Relaxed structures from a DFT study of interstitial P in MoSi2 (P6222)

They can include metastable forms and reference structures, such as a clean host or a free molecule. Learned potentials proposed many of the starting structures, and made any amorphous part.

A periodic cell (Mo24PSi48, charge -1), relaxed in r2SCAN with forces of up to 0.17 eV/Å left:
73
Lattice="0 -7.9397 -6.5772 0 -7.9397 6.5772 -9.1679 0 -6.5772" pbc="T T T"
Si -8.026 -8.54 -10.966
Mo -8.279 -5.822 -10.639
Mo -8.033 -9.938 -8.753
Si -5.746 -8.646 -8.672
Si -8.098 -7.304 -8.702
Mo -5.712 -5.926 -8.688
Si -8.012 -4.519 -8.662
Si -6.8 -12.924 -6.887
Si -9.115 -14.599 -6.577
Mo -9.14 -11.949 -6.58
Mo -4.586 -11.872 -6.552
Si -4.57 -9.243 -6.557
Mo -6.882 -7.939 -6.553
Mo -2.292 -7.948 -6.574
Si -4.556 -6.65 -6.578
Mo -4.589 -3.954 -6.557
Si -6.883 -2.72 -6.633
Si -6.881 -10.548 -6.531
Si -6.897 -5.276 -6.55
P -6.781 -14.509 -5.485
Si -8.033 -11.279 -4.368
Si -3.406 -11.265 -4.388
Mo -5.718 -9.901 -4.393
Mo -1.141 -9.93 -4.385
Si -8.057 -8.605 -4.39
Si -3.444 -8.59 -4.385
Si -5.71 -7.289 -4.421
Si -1.163 -7.277 -4.38
Mo -8.033 -5.955 -4.402
Mo -3.439 -5.959 -4.417
Si -5.762 -4.595 -4.398
Si -8.013 -3.279 -4.406
Si -3.433 -3.329 -4.379
Mo -5.761 -1.938 -4.391
Si -5.797 -12.525 -4.306
Si -1.231 -4.606 -4.332
Si -5.414 -15.294 -4.078
Mo -8.112 -9.963 -2.262
Si -5.592 -8.612 -2.309
Si -8.09 -7.322 -2.258
Mo -5.689 -5.949 -2.281
Si -8.074 -4.621 -2.292
Si -3.447 -15.233 -2.182
Mo -1.163 -13.911 -2.211
Si -3.415 -12.567 -2.183
Si -1.175 -11.268 -2.181
Si -5.749 -11.234 -2.187
Mo -3.396 -9.953 -2.227
Si -1.125 -8.606 -2.202
Si -3.425 -7.287 -2.201
Si -3.428 -4.636 -2.18
Si -5.748 -3.305 -2.221
Si -1.188 -3.32 -2.186
Mo -3.467 -1.978 -2.196
Mo -1.25 -5.974 -2.099
Mo -6.859 -8.231 -0.34
Si -4.57 -6.718 -0.074
Si -2.282 -13.221 0.003
Si -2.294 -10.624 -0.005
Si -4.583 -9.265 -0.042
Si -0.025 -9.247 -0.003
Mo -2.277 -7.983 0.002
Si -0.02 -6.649 0.015
Si -2.33 -5.255 0.02
Mo -0.018 -3.97 0.033
Si -2.293 -2.663 -0.005
Si -0.02 -1.318 -0.003
Si -3.403 -8.647 2.143
Mo -1.176 -9.933 2.167
Si -1.143 -7.302 2.184
Mo -3.411 -5.961 2.182
Si -1.173 -4.62 2.2
Si -1.14 -8.609 4.387

A periodic cell (Mo54PSi108, charge +1), relaxed in r2SCAN with forces of up to 0.11 eV/Å left:
163
Lattice="0 0 13.1544 13.7519 0 0 6.876 11.9095 0" pbc="T T T"
Mo 11.467 0.006 0.01
Si 9.168 1.307 0.006
Si 6.88 2.681 0.002
Si 11.45 2.676 0.02
Mo 9.171 3.971 0.002
Mo 13.755 3.963 0.024
Si 11.457 5.27 0.022
Si 9.167 6.629 0.001
Si 4.6 6.656 0.007
Si 13.731 6.664 0
Mo 6.878 7.934 0.002
Mo 11.465 7.937 0.004
Mo 16.047 7.967 0.004
Si 18.346 9.247 0
Si 16.046 10.627 0.003
Si 16.01 5.464 0.096
P 2.123 1.754 0.717
Si 8.029 0.659 2.189
Si 12.611 0.652 2.237
Mo 5.69 1.981 2.174
Mo 10.3 1.996 2.196
Si 7.988 3.325 2.195
Si 5.761 4.635 2.201
Si 10.314 4.631 2.208
Si 14.915 4.639 2.249
Mo 8.018 5.963 2.199
Mo 12.602 5.965 2.196
Mo 17.191 5.998 2.222
Si 5.713 7.308 2.202
Si 10.284 7.299 2.193
Si 14.87 7.313 2.212
Si 8.037 8.606 2.195
Si 12.621 8.599 2.196
Si 17.215 8.614 2.199
Mo 14.892 9.938 2.193
Mo 19.48 9.928 2.194
Mo 10.296 9.951 2.2
Si 8.004 11.283 2.212
Si 12.576 11.261 2.175
Si 17.162 11.275 2.202
Si 3.451 0.613 2.305
Si 12.538 3.347 2.254
Si 3.42 3.368 2.262
Mo 14.785 2.06 2.559
Si 5.697 0.66 4.376
Si 10.281 0.664 4.4
Mo 3.441 2.011 4.44
Mo 8.002 1.995 4.376
Si 5.733 3.324 4.391
Si 10.315 3.33 4.399
Si 7.993 4.628 4.386
Si 12.566 4.636 4.409
Si 3.429 4.66 4.412
Mo 5.726 5.966 4.388
Mo 10.303 5.97 4.387
Mo 14.891 6 4.407
Si 8.035 7.298 4.387
Si 12.616 7.306 4.389
Si 17.206 7.323 4.399
Si 5.703 8.601 4.391
Si 10.283 8.597 4.379
Si 14.868 8.616 4.392
Mo 8.006 9.919 4.406
Mo 12.59 9.936 4.377
Mo 17.178 9.939 4.383
Si 10.315 11.247 4.434
Si 14.908 11.273 4.381
Si 19.47 11.254 4.401
Si 1.06 0.606 4.49
Mo 12.526 1.986 4.451
Si 14.935 3.428 4.517
Mo 6.874 0.002 6.564
Si 4.598 1.304 6.57
Si 9.156 1.308 6.578
Si 13.715 1.309 6.603
Si 2.294 2.683 6.605
Si 6.877 2.684 6.572
Si 11.426 2.685 6.595
Mo 4.581 3.995 6.59
Mo 9.156 3.981 6.58
Mo 13.733 4.001 6.601
Si 6.874 5.283 6.575
Si 11.443 5.288 6.585
Si 16.047 5.306 6.575
Si 9.16 6.645 6.577
Si 4.586 6.659 6.579
Si 13.738 6.662 6.587
Mo 6.869 7.942 6.578
Mo 11.455 7.942 6.573
Mo 16.036 7.961 6.576
Si 9.162 9.233 6.577
Si 13.746 9.255 6.571
Si 18.323 9.254 6.58
Si 6.855 10.609 6.587
Si 11.463 10.607 6.578
Si 16.034 10.621 6.578
Mo 9.159 11.906 6.592
Mo 18.314 11.903 6.596
Si 3.477 0.637 8.727
Mo 5.757 1.98 8.745
Si 14.925 4.667 8.731
Si 12.609 0.638 8.773
Si 8.04 0.655 8.761
Mo 10.308 1.989 8.78
Mo 14.888 1.987 8.751
Si 3.425 3.341 8.753
Si 8.005 3.32 8.768
Si 12.562 3.332 8.767
Si 5.767 4.627 8.755
Si 10.323 4.626 8.774
Mo 8.026 5.952 8.771
Mo 12.598 5.961 8.778
Mo 17.189 5.983 8.754
Si 5.708 7.305 8.764
Si 10.296 7.284 8.768
Si 14.876 7.308 8.771
Si 8.039 8.573 8.755
Si 12.628 8.586 8.756
Si 17.207 8.606 8.764
Mo 10.326 9.91 8.755
Mo 14.904 9.929 8.769
Mo 19.46 9.929 8.762
Si 7.991 11.245 8.758
Si 12.605 11.252 8.752
Si 17.163 11.259 8.771
Si 14.74 3.354 10.788
Si 1.126 0.626 10.902
Si 5.748 0.646 10.929
Mo 3.507 1.975 10.862
Si 5.776 3.32 10.937
Si 3.495 4.694 10.883
Mo 5.731 5.961 10.95
Mo 7.991 9.876 10.906
Mo 12.639 9.909 10.941
Si 10.411 11.225 10.865
Si 10.29 0.646 10.965
Mo 8.027 1.989 10.966
Mo 12.603 1.984 10.96
Si 10.332 3.319 10.966
Si 8.01 4.623 10.961
Si 12.56 4.644 10.983
Mo 10.32 5.951 10.971
Mo 14.908 5.965 10.959
Si 8.046 7.292 10.951
Si 12.632 7.296 10.952
Si 17.216 7.314 10.958
Si 5.722 8.593 10.95
Si 10.294 8.58 10.95
Si 14.885 8.599 10.958
Mo 17.192 9.931 10.971
Si 19.501 11.245 10.961
Si 14.929 11.261 10.956
Si 2.391 3.296 12.571
Mo 9.246 11.695 12.925
Mo 6.882 0.003 13.145
Si 4.601 1.274 13.091
Si 13.695 1.265 13.143
Si 9.169 9.185 13.13
Si 11.493 10.567 13.123
Mo 4.629 4.029 13.152
Si 6.888 5.285 13.151
Si 13.757 9.249 13.153
Si 6.895 10.576 13.152

A periodic cell (Mo54PSi108, charge +3), relaxed in r2SCAN:
163
Lattice="0 0 13.1544 13.7519 0 0 6.876 11.9095 0" pbc="T T T"
Mo 2.357 0.033 0.01
Si 2.409 2.733 0.01
Mo 9.175 3.961 0.001
Mo 11.455 7.949 0.001
Si 18.217 9.176 0.012
Mo 18.274 11.879 0.009
P 6.885 11.897 1.092
Si 3.573 0.725 2.175
Si 8.023 0.657 2.195
Mo 1.208 2.029 2.176
Mo 5.748 1.998 2.191
Mo 10.283 1.989 2.193
Si 3.439 3.349 2.214
Si 7.99 3.341 2.193
Si 12.596 3.311 2.195
Si 5.758 4.628 2.196
Si 10.342 4.624 2.19
Si 14.936 4.636 2.2
Mo 12.612 5.946 2.187
Mo 3.439 5.956 2.196
Mo 8.019 5.965 2.188
Si 5.695 7.275 2.199
Si 10.289 7.287 2.19
Si 14.872 7.284 2.196
Si 8.036 8.601 2.195
Si 12.64 8.572 2.193
Si 17.19 8.563 2.215
Mo 10.35 9.921 2.194
Mo 14.884 9.913 2.191
Mo 19.423 9.885 2.175
Si 17.061 11.19 2.176
Si 12.609 11.254 2.196
Si 12.198 0.571 2.474
Si 8.447 11.351 2.483
Si 10.255 0.637 4.42
Si 1.119 0.725 4.446
Si 5.726 0.66 4.391
Mo 3.459 1.999 4.393
Mo 8.023 1.989 4.384
Mo 12.594 1.99 4.401
Si 5.757 3.329 4.393
Si 10.321 3.337 4.392
Si 14.926 3.334 4.379
Si 3.427 4.63 4.396
Si 8.003 4.627 4.385
Si 12.585 4.62 4.384
Mo 5.732 5.958 4.383
Mo 10.315 5.956 4.378
Mo 14.898 5.955 4.383
Si 8.045 7.292 4.383
Si 12.627 7.285 4.385
Si 17.203 7.282 4.396
Si 5.703 8.579 4.378
Si 10.308 8.574 4.392
Si 14.872 8.582 4.393
Mo 8.034 9.921 4.4
Mo 12.606 9.923 4.386
Mo 17.17 9.914 4.393
Si 19.509 11.189 4.442
Si 10.377 11.275 4.421
Si 14.904 11.253 4.39
Mo 2.295 0.006 6.576
Mo 6.877 0.001 6.575
Si 4.593 1.304 6.581
Si 9.159 1.308 6.592
Si 13.743 1.305 6.597
Si 2.297 2.678 6.58
Si 6.878 2.674 6.578
Si 11.449 2.675 6.583
Mo 4.588 3.976 6.576
Mo 9.169 3.972 6.574
Mo 13.754 3.969 6.57
Si 6.877 5.272 6.576
Si 11.46 5.273 6.576
Si 16.047 5.274 6.575
Si 4.584 6.637 6.575
Si 9.169 6.638 6.575
Si 13.752 6.639 6.576
Mo 6.877 7.942 6.57
Mo 11.461 7.939 6.574
Mo 16.041 7.935 6.576
Si 9.18 9.237 6.582
Si 13.753 9.237 6.578
Si 18.333 9.233 6.58
Si 6.886 10.607 6.596
Si 11.471 10.603 6.592
Si 16.037 10.608 6.581
Mo 18.335 11.905 6.576
Si 12.629 0.661 8.744
Si 14.918 4.633 8.749
Si 5.712 7.278 8.748
Si 8.003 11.251 8.745
Si 3.467 0.651 8.762
Si 8.04 0.651 8.765
Mo 1.153 1.985 8.765
Mo 5.737 1.985 8.765
Mo 10.317 1.984 8.772
Si 3.425 3.326 8.761
Si 8.005 3.32 8.765
Si 12.59 3.333 8.759
Si 5.755 4.618 8.763
Si 10.334 4.622 8.765
Mo 3.439 5.956 8.764
Mo 8.025 5.954 8.767
Mo 12.605 5.957 8.767
Si 10.296 7.289 8.766
Si 14.875 7.292 8.764
Si 8.041 8.579 8.759
Si 12.626 8.591 8.766
Si 17.205 8.585 8.76
Mo 10.314 9.926 8.771
Mo 14.893 9.927 8.765
Mo 19.479 9.926 8.766
Si 12.59 11.26 8.766
Si 17.163 11.261 8.762
Si 1.183 0.61 10.9
Si 5.721 0.653 10.945
Mo 12.609 1.997 10.94
Si 5.761 3.322 10.948
Si 14.95 3.35 10.921
Si 3.433 4.63 10.95
Si 12.579 4.64 10.948
Si 8.052 7.271 10.948
Si 17.195 7.281 10.949
Si 5.677 8.559 10.92
Si 14.868 8.589 10.948
Mo 8.02 9.915 10.941
Mo 17.168 9.913 10.949
Si 14.907 11.258 10.945
Si 19.444 11.304 10.896
Si 10.279 0.651 10.962
Mo 3.459 1.998 10.951
Mo 8.024 1.986 10.958
Si 10.336 3.322 10.957
Si 8.008 4.617 10.956
Mo 5.733 5.953 10.955
Mo 10.315 5.956 10.962
Mo 14.895 5.958 10.956
Si 12.621 7.294 10.957
Si 10.293 8.589 10.958
Mo 12.604 9.926 10.958
Si 10.348 11.261 10.962
Si 14.038 1.636 12.868
Si 6.578 10.268 12.858
Mo 6.877 0.001 13.147
Si 4.62 1.306 13.126
Si 9.148 1.295 13.142
Si 6.888 2.674 13.145
Si 11.466 2.659 13.146
Mo 4.604 3.976 13.149
Mo 13.765 4.003 13.148
Si 6.887 5.251 13.148
Si 16.05 5.294 13.146
Si 4.58 6.616 13.146
Si 13.743 6.66 13.148
Mo 6.866 7.906 13.146
Mo 16.026 7.933 13.149
Si 13.742 9.238 13.145
Si 9.163 9.252 13.146
Si 11.483 10.616 13.143
Si 16.011 10.607 13.127
Si 11.455 5.269 13.151
Si 9.175 6.642 13.151

A periodic cell (Mo54PSi108, charge +2, atomic moments summing to 0.8 μB), relaxed in r2SCAN:
163
Lattice="0 0 13.1544 13.7519 0 0 6.876 11.9095 0" pbc="T T T"
Si 2.416 2.73 0.023
Mo 9.176 3.958 0.004
Si 11.454 5.266 0
Si 9.174 6.645 -0.001
Mo 11.452 7.952 0.004
Si 18.206 9.18 0.025
P 6.886 11.885 1.03
Si 3.562 0.726 2.179
Si 8.026 0.654 2.196
Mo 1.225 2.037 2.219
Mo 5.747 1.999 2.196
Mo 10.292 1.986 2.194
Si 3.438 3.35 2.223
Si 7.991 3.339 2.194
Si 12.602 3.305 2.194
Si 5.757 4.629 2.199
Si 10.345 4.62 2.191
Si 14.936 4.633 2.201
Mo 12.611 5.947 2.188
Mo 3.438 5.956 2.201
Mo 8.018 5.965 2.189
Si 5.692 7.279 2.2
Si 10.284 7.291 2.191
Si 14.871 7.284 2.199
Si 8.029 8.608 2.192
Si 12.639 8.574 2.195
Si 17.189 8.563 2.223
Mo 10.34 9.924 2.195
Mo 14.884 9.913 2.196
Mo 19.4 9.88 2.218
Si 17.073 11.191 2.181
Si 12.605 11.257 2.197
Si 12.237 0.578 2.452
Si 8.414 11.349 2.466
Si 10.259 0.637 4.415
Si 1.119 0.717 4.444
Si 5.725 0.66 4.393
Mo 3.469 2.001 4.407
Mo 8.026 1.991 4.385
Mo 12.594 1.989 4.402
Si 5.758 3.329 4.396
Si 10.323 3.334 4.391
Si 14.935 3.341 4.388
Si 3.429 4.631 4.4
Si 8.003 4.627 4.385
Si 12.586 4.619 4.383
Mo 5.731 5.956 4.387
Mo 10.314 5.956 4.378
Mo 14.898 5.958 4.388
Si 8.043 7.295 4.382
Si 12.626 7.285 4.385
Si 17.201 7.281 4.4
Si 5.693 8.574 4.387
Si 10.305 8.577 4.391
Si 14.87 8.584 4.396
Mo 8.031 9.923 4.4
Mo 12.603 9.922 4.386
Mo 17.16 9.912 4.406
Si 19.507 11.199 4.439
Si 10.372 11.276 4.417
Si 14.904 11.253 4.392
Mo 2.294 0.003 6.578
Mo 6.877 0.002 6.576
Si 4.596 1.302 6.583
Si 9.16 1.308 6.59
Si 13.744 1.306 6.596
Si 2.299 2.679 6.583
Si 6.879 2.674 6.578
Si 11.45 2.676 6.585
Mo 4.589 3.978 6.581
Mo 9.169 3.973 6.574
Mo 13.753 3.969 6.572
Si 6.878 5.272 6.578
Si 11.46 5.273 6.576
Si 16.045 5.275 6.579
Si 4.583 6.636 6.578
Si 9.168 6.638 6.576
Si 13.749 6.639 6.578
Mo 6.876 7.941 6.572
Mo 11.459 7.938 6.574
Mo 16.038 7.933 6.58
Si 9.178 9.236 6.584
Si 13.749 9.237 6.578
Si 18.329 9.232 6.582
Si 6.883 10.607 6.594
Si 11.469 10.604 6.591
Si 16.033 10.61 6.582
Mo 18.334 11.908 6.578
Si 12.628 0.663 8.743
Si 8.001 11.25 8.744
Si 3.469 0.651 8.762
Si 8.038 0.652 8.766
Mo 1.152 1.984 8.765
Mo 5.741 1.984 8.764
Mo 10.315 1.985 8.774
Si 3.424 3.33 8.762
Si 8.005 3.321 8.767
Si 12.589 3.333 8.764
Si 5.756 4.618 8.766
Si 10.334 4.622 8.768
Si 14.917 4.633 8.752
Mo 3.438 5.955 8.765
Mo 8.026 5.954 8.77
Mo 12.603 5.957 8.77
Si 5.712 7.277 8.751
Si 10.295 7.289 8.768
Si 14.873 7.292 8.766
Si 8.04 8.579 8.763
Si 12.623 8.591 8.767
Si 17.204 8.58 8.761
Mo 10.314 9.926 8.773
Mo 14.888 9.928 8.763
Mo 19.478 9.927 8.765
Si 12.59 11.26 8.766
Si 17.159 11.26 8.761
Si 1.184 0.61 10.895
Si 5.722 0.654 10.947
Mo 3.469 2.005 10.941
Mo 12.61 1.999 10.942
Si 5.761 3.322 10.948
Si 14.954 3.352 10.923
Si 17.192 7.28 10.95
Si 5.67 8.556 10.921
Si 14.865 8.589 10.947
Mo 8.02 9.912 10.94
Mo 17.157 9.905 10.938
Si 14.904 11.256 10.947
Si 19.44 11.305 10.889
Si 10.27 0.645 10.96
Mo 8.022 1.986 10.96
Si 10.338 3.32 10.962
Si 3.434 4.63 10.951
Si 8.008 4.616 10.96
Si 12.578 4.639 10.954
Mo 5.732 5.95 10.957
Mo 10.314 5.956 10.965
Mo 14.894 5.959 10.958
Si 8.05 7.271 10.953
Si 12.619 7.295 10.96
Si 10.29 8.591 10.962
Mo 12.603 9.926 10.96
Si 10.354 11.267 10.96
Si 6.543 10.256 12.845
Si 14.067 1.642 12.864
Mo 6.876 0 13.146
Mo 2.375 0.066 13.144
Si 4.619 1.309 13.13
Si 9.149 1.288 13.144
Si 6.887 2.672 13.148
Si 11.471 2.652 13.148
Mo 4.604 3.977 13.149
Mo 13.76 4.004 13.147
Si 4.579 6.616 13.15
Mo 6.869 7.904 13.144
Mo 16.023 7.933 13.148
Si 13.741 9.239 13.148
Si 9.156 9.259 13.149
Si 11.48 10.623 13.146
Si 16.009 10.604 13.13
Mo 18.252 11.848 13.142
Si 6.886 5.248 13.151
Si 16.049 5.294 13.15
Si 13.741 6.662 13.151

A periodic cell (Mo54PSi108, atomic moments summing to 0.8 μB), relaxed in r2SCAN with forces of up to 0.15 eV/Å left:
163
Lattice="0 0 13.1544 13.7519 0 0 6.876 11.9095 0" pbc="T T T"
Mo 6.867 0.008 0.01
Si 6.872 2.68 0.011
Mo 9.156 3.979 0.002
Si 6.872 5.279 0.004
Si 4.578 6.642 -0.001
Si 9.164 6.647 0.004
Mo 6.872 7.939 0.004
Mo 16.036 7.947 0.006
Mo 11.451 7.956 0.01
Si 13.746 9.244 0.01
Si 9.165 9.259 0.003
Si 11.454 10.614 0.016
Mo 14.747 2.084 1.834
Si 12.613 0.649 2.14
Si 3.496 0.655 2.083
Si 12.54 3.361 2.132
Si 7.972 11.255 2.137
Si 8.039 0.654 2.193
Mo 5.708 1.992 2.182
Mo 10.305 1.992 2.189
Si 3.403 3.31 2.175
Si 7.996 3.328 2.196
Si 5.74 4.619 2.197
Si 10.319 4.64 2.182
Si 14.909 4.647 2.159
Mo 3.443 5.96 2.196
Mo 8.023 5.958 2.192
Mo 12.595 5.971 2.197
Si 5.704 7.283 2.189
Si 10.29 7.305 2.198
Si 14.869 7.295 2.19
Si 8.041 8.579 2.19
Si 12.621 8.601 2.202
Si 17.201 8.578 2.191
Mo 14.895 9.927 2.199
Mo 19.445 9.903 2.164
Mo 10.313 9.956 2.225
Si 12.595 11.269 2.222
Si 17.155 11.26 2.177
P 1.911 1.236 3.62
Si 19.331 11.203 4.297
Si 5.768 0.654 4.428
Si 10.271 0.661 4.389
Mo 8.034 1.989 4.388
Mo 12.6 1.987 4.363
Si 5.805 3.348 4.419
Si 10.339 3.328 4.368
Si 14.932 3.355 4.37
Si 3.455 4.623 4.394
Si 8.016 4.631 4.391
Si 12.581 4.625 4.369
Mo 5.741 5.962 4.387
Mo 10.316 5.958 4.387
Mo 14.899 5.951 4.381
Si 8.04 7.279 4.395
Si 12.629 7.291 4.386
Si 17.215 7.28 4.391
Si 5.712 8.573 4.383
Si 10.293 8.585 4.393
Si 14.872 8.58 4.389
Mo 7.999 9.858 4.384
Mo 12.626 9.913 4.4
Mo 17.173 9.912 4.384
Si 14.919 11.255 4.394
Si 10.393 11.274 4.451
Mo 3.696 2.044 4.637
Si 0.673 0.279 4.93
Si 9.174 1.298 6.593
Si 2.322 2.69 6.631
Si 6.892 2.682 6.599
Si 11.438 2.684 6.561
Mo 9.183 3.97 6.576
Mo 13.763 3.974 6.578
Si 6.883 5.273 6.595
Si 11.468 5.276 6.575
Si 16.063 5.283 6.582
Si 4.593 6.632 6.594
Si 9.174 6.636 6.584
Si 13.761 6.647 6.578
Mo 6.874 7.939 6.601
Mo 11.465 7.936 6.58
Mo 16.048 7.942 6.574
Si 9.185 9.228 6.603
Si 13.767 9.235 6.59
Si 18.327 9.228 6.586
Si 6.859 10.521 6.644
Si 11.492 10.58 6.612
Si 16.048 10.604 6.587
Mo 13.796 11.897 6.611
Mo 18.339 11.902 6.589
Si 4.671 1.251 6.689
Si 13.651 1.428 6.741
Mo 4.621 4.037 6.65
Mo 9.218 11.856 6.682
Si 3.485 0.645 8.818
Si 12.6 0.626 8.81
Si 8.057 0.655 8.79
Mo 5.757 1.986 8.8
Mo 10.314 1.993 8.769
Mo 14.899 1.999 8.793
Si 3.432 3.342 8.784
Si 8.018 3.328 8.778
Si 12.575 3.34 8.772
Si 5.772 4.637 8.793
Si 10.332 4.633 8.769
Si 14.927 4.645 8.768
Mo 8.034 5.96 8.777
Mo 12.607 5.96 8.762
Mo 17.185 5.976 8.785
Si 5.702 7.291 8.781
Si 10.303 7.294 8.776
Si 14.884 7.301 8.773
Si 8.052 8.578 8.787
Si 12.627 8.594 8.782
Si 17.204 8.588 8.779
Mo 10.338 9.909 8.801
Mo 14.905 9.922 8.779
Mo 19.466 9.918 8.79
Si 7.994 11.249 8.786
Si 12.611 11.25 8.792
Si 17.163 11.257 8.773
Si 1.124 0.647 10.938
Mo 12.581 1.99 10.939
Si 14.898 3.356 10.943
Si 12.562 4.647 10.946
Mo 14.9 5.983 10.943
Si 5.719 0.651 10.969
Si 10.275 0.655 10.957
Mo 3.44 1.999 10.95
Mo 8.024 1.993 10.97
Si 5.758 3.335 10.97
Si 10.318 3.333 10.96
Si 3.414 4.643 10.957
Si 7.999 4.63 10.968
Mo 5.732 5.966 10.965
Mo 10.306 5.967 10.961
Si 8.037 7.293 10.97
Si 12.622 7.301 10.965
Si 17.198 7.298 10.964
Si 5.703 8.585 10.967
Si 10.289 8.588 10.973
Si 14.872 8.595 10.967
Mo 8.008 9.92 10.951
Mo 12.614 9.93 10.98
Mo 17.177 9.924 10.964
Si 19.484 11.244 10.97
Si 10.347 11.251 10.975
Si 14.91 11.261 10.974
Si 13.677 1.235 13.026
Si 4.59 1.327 13.111
Si 11.444 2.689 13.133
Si 2.292 2.751 13.058
Mo 4.586 3.99 13.137
Mo 13.713 4.062 13.089
Si 11.45 5.291 13.144
Si 16.039 5.307 13.143
Si 13.741 6.648 13.144
Si 18.313 9.232 13.144
Si 6.856 10.585 13.139
Mo 9.159 11.891 13.106
Mo 18.302 11.899 13.132
Si 9.156 1.304 13.153
Si 16.025 10.609 13.153

A periodic cell (Mo54PSi108, charge -1), relaxed in r2SCAN:
163
Lattice="0 0 13.1544 13.7519 0 0 6.876 11.9095 0" pbc="T T T"
Mo 6.862 0.009 0.006
Si 6.872 2.684 0.019
Mo 9.148 3.98 0.003
Si 6.863 5.279 0.005
Mo 6.87 7.94 0
Mo 16.035 7.953 0.003
Si 13.751 9.241 0.003
Si 3.65 0.434 1.907
Mo 14.633 2.135 1.856
Si 12.595 0.662 2.145
Si 12.535 3.371 2.125
Si 7.927 11.276 2.106
Si 8.045 0.659 2.192
Mo 5.696 1.98 2.195
Mo 10.305 1.996 2.191
Si 3.382 3.307 2.197
Si 7.989 3.332 2.206
Si 5.734 4.618 2.204
Si 10.318 4.64 2.182
Si 14.888 4.652 2.174
Mo 8.018 5.96 2.19
Mo 12.592 5.973 2.196
Mo 17.191 5.964 2.194
Si 5.701 7.288 2.188
Si 10.293 7.29 2.19
Si 14.871 7.293 2.189
Si 8.04 8.581 2.187
Si 12.625 8.591 2.199
Si 17.203 8.583 2.189
Mo 10.334 9.898 2.209
Mo 14.904 9.924 2.195
Mo 19.443 9.902 2.167
Si 12.652 11.237 2.247
Si 17.163 11.262 2.18
P 2.276 1.229 3.301
Si 19.431 11.235 4.327
Si 5.744 0.663 4.432
Si 10.292 0.659 4.385
Mo 8.032 1.996 4.386
Mo 12.639 1.982 4.381
Si 10.349 3.333 4.37
Si 14.955 3.308 4.374
Si 3.448 4.649 4.403
Si 8.018 4.639 4.395
Si 12.603 4.619 4.373
Mo 5.745 5.973 4.382
Mo 10.32 5.96 4.388
Mo 14.898 5.963 4.384
Si 8.045 7.29 4.388
Si 12.637 7.29 4.389
Si 17.219 7.292 4.389
Si 5.713 8.589 4.378
Si 10.298 8.581 4.391
Si 14.887 8.583 4.388
Mo 8.005 9.894 4.37
Mo 12.646 9.902 4.409
Mo 17.186 9.924 4.382
Si 14.926 11.262 4.396
Si 5.801 3.369 4.452
Si 10.418 11.273 4.473
Si 0.917 0.421 4.693
Mo 3.704 2.13 4.716
Mo 11.474 0.008 6.572
Si 9.181 1.308 6.584
Si 2.317 2.735 6.646
Si 6.895 2.696 6.602
Si 11.463 2.684 6.558
Mo 9.188 3.978 6.574
Mo 13.761 3.988 6.59
Si 6.883 5.29 6.597
Si 11.473 5.278 6.572
Si 16.061 5.303 6.587
Si 4.598 6.646 6.595
Si 9.177 6.642 6.579
Si 13.766 6.648 6.579
Mo 11.466 7.939 6.579
Mo 6.883 7.952 6.584
Mo 16.054 7.952 6.575
Si 9.181 9.242 6.591
Si 13.778 9.236 6.59
Si 18.338 9.241 6.575
Si 6.874 10.59 6.584
Si 11.499 10.582 6.609
Si 16.06 10.613 6.582
Mo 13.801 11.901 6.609
Si 4.684 1.242 6.704
Si 13.725 1.37 6.665
Mo 4.628 4.081 6.68
Mo 9.202 11.877 6.662
Si 12.615 0.648 8.78
Si 3.479 0.657 8.811
Si 8.063 0.662 8.784
Mo 5.763 1.994 8.802
Mo 10.316 1.998 8.762
Mo 14.899 2.006 8.785
Si 8.023 3.336 8.775
Si 12.581 3.344 8.761
Si 3.433 3.358 8.789
Si 10.337 4.637 8.764
Si 5.782 4.652 8.799
Si 14.927 4.652 8.771
Mo 8.037 5.972 8.776
Mo 12.606 5.971 8.763
Mo 17.188 5.995 8.794
Si 5.71 7.305 8.774
Si 10.302 7.301 8.77
Si 14.891 7.309 8.77
Si 8.05 8.59 8.772
Si 12.632 8.598 8.776
Si 17.213 8.599 8.772
Mo 10.338 9.921 8.792
Mo 14.91 9.93 8.776
Mo 19.475 9.932 8.765
Si 7.992 11.257 8.769
Si 12.614 11.257 8.784
Si 17.175 11.266 8.764
Si 1.107 0.657 10.922
Si 10.274 0.661 10.948
Mo 3.438 2.005 10.947
Mo 12.575 1.996 10.93
Si 14.905 3.36 10.943
Si 12.556 4.653 10.933
Mo 14.902 5.996 10.936
Mo 8 9.921 10.941
Si 5.721 0.65 10.955
Mo 8.021 1.998 10.97
Si 5.755 3.344 10.971
Si 10.315 3.337 10.957
Si 7.999 4.637 10.968
Si 3.41 4.652 10.96
Mo 5.731 5.971 10.968
Mo 10.299 5.972 10.956
Si 8.035 7.301 10.963
Si 12.627 7.306 10.958
Si 17.198 7.309 10.961
Si 5.704 8.597 10.957
Si 10.287 8.591 10.961
Si 14.876 8.599 10.96
Mo 12.615 9.933 10.969
Mo 17.179 9.929 10.955
Si 10.346 11.258 10.965
Si 14.914 11.266 10.969
Si 19.477 11.257 10.95
Si 13.653 1.242 13.026
Si 9.156 1.308 13.148
Si 4.606 1.364 13.074
Si 2.268 2.738 13.084
Si 11.442 2.697 13.13
Mo 4.576 3.99 13.142
Mo 13.708 4.081 13.053
Si 11.454 5.292 13.134
Si 16.028 5.305 13.145
Si 13.739 6.646 13.136
Mo 11.453 7.953 13.149
Si 9.156 9.244 13.143
Si 18.312 9.237 13.142
Si 6.84 10.583 13.125
Si 16.029 10.614 13.149
Mo 9.137 11.882 13.074
Mo 18.29 11.902 13.124
Si 4.572 6.648 13.152
Si 9.16 6.643 13.152
Si 11.462 10.594 13.151
